Cu₄AgZr (#216)
functional: PET-OMat-S (machine-learned potential)
mean atomic volume: 14.2 A^3/atom

CuAgGa2Se2Te2 (P1)
functional: HISS
mean atomic volume: 25.9 A^3/atom

TlAgTe (#62), (001) in-plane biaxial strain of +0.8%
functional: HSE06
mean atomic volume: 28.9 A^3/atom
experimental value: unstrained TlAgTe (Pnma): volume 27.44 Å³/atom (diffraction)

VW3CN3 (Pmm2)
functional: r2SCAN-L
mean atomic volume: 10.0 A^3/atom